β-GaNi / r²SCANh / ΔHf -0.40 eV/atom [lab value: formation enthalpy -89.81 kJ/mol (powder, 298 K, direct synthesis calorimetry)]
niobium bromide NbBr5 (P-1, No. 2), using the r2SCAN-rVV10 relaxed structure / r²SCAN+rVV10 with independent particles and HSE06's gap, where absorption reaches 1 per μm (remark: by direct transitions alone, 0.13 eV above the indirect gap) / calculated Eg^opt 2.54 eV [lab value: NbBr5 (phase not stated): band gap 2.0 eV]
hcp Ti / LAK / shear modulus (isotropic average) 59.4 GPa / Young's modulus of a randomly oriented polycrystal 153 GPa / Poisson coefficient ν in the isotropic approximation 0.283 / stiffness matrix element C11 194 GPa / stiffness matrix element C12 90.1 GPa / stiffness matrix element C13 68.7 GPa [lab value: shear modulus 43.8 GPa (293 K), Young's modulus 116 GPa (hcp, 293 K), Poisson's ratio 0.34 (>99% purity), C11 162.4 GPa (single crystal, 300 K), C12 92 GPa (hcp alpha, single crystal, ultrasonic), C13 69 GPa (α, hexagonal close-packed, single crystal, 298 K, adiabatic)]
CuCaP2O7 (P2_1/c, No. 14) / HSE06 hybrid DFT / Cu spin moment 0.79 μB
Bi3O4Cl (C2/c) / AM05 / cell length a 19.399 Å / lattice parameter b 5.717 Å / unit-cell edge length c 5.739 Å / angle β between lattice vectors a and c 106.82 degrees
SbSeI (Pnma) / r2SCAN meta-GGA (remark: without LO-TO splitting) / maximum zone-center phonon frequency (no LO-TO splitting) 222 cm^-1 [lab value: SbSeI (Pnma): highest zone-centre phonon 207 cm⁻¹ (film, Raman)]
α-As2Te3 (C2/m, No. 12) / vdW-DF2 / stiffness matrix element C33 27.7 GPa / stiffness matrix element C44 18.6 GPa / stiffness matrix element C66 5.2 GPa
hcp Ru (P63/mmc) / HSE06+D3 / cell length a 2.657 Å / unit-cell edge length c 4.196 Å [lab value: a = 2.71 Å (hcp)]
V (Im-3m) / AM05 / speed of sound for longitudinal waves 6.14 km/s / S-wave velocity VS 2.39 km/s / θ_Debye 334 K [lab value: longitudinal speed of sound 6.02 km/s, transverse speed of sound 2805 m/s (bcc, polycrystal), Debye temperature 383 K (A2)]
potassium copper sulfide KCu3S2 (C2/m, No. 12) / r²SCAN+D4 / cell length a 14.446 Å / lattice parameter b 3.848 Å / unit-cell edge length c 8.181 Å / angle β between lattice vectors a and c 113.04 degrees [lab value: a = 14.773, b = 3.946, c = 8.182 Å (single crystal, X-ray diffraction, on the paper's own axes)]
PdSe (P42/mbc) / r2SCAN meta-GGA / unit-cell edge length c 7.058 Å [lab value: a = 11.565, c = 6.998 Å (153 K, diffraction)]
rock-salt EuSe (Fm-3m, No. 225) / PBE+D3 / total magnetic moment per atom 3.48 μB per atom [lab value: saturation moment per atom 3.38 μB]
ruthenium vanadium silicide Ru2VSi (Fm-3m, No. 225) / r2SCAN meta-GGA / ΔHf -0.64 eV/atom
In4P6S18 (P2_1/c, No. 14) / optB86b-vdW / volume 22.5 Å³/atom [lab value: volume 22.39 Å³/atom (diffraction)]
zinc chromium oxide ZnCr2O4 (Fd-3m, No. 227) / PBEsol, Reuss's bound at 300 K, on the crystal relaxed again in that / incompressibility 190 GPa [lab value: bulk modulus 183.1 GPa (spinel)]
zircon-type ScPO4 / rVV10 / volume 10.8 Å³/atom [lab value: volume 10.43 Å³/atom (diffraction)]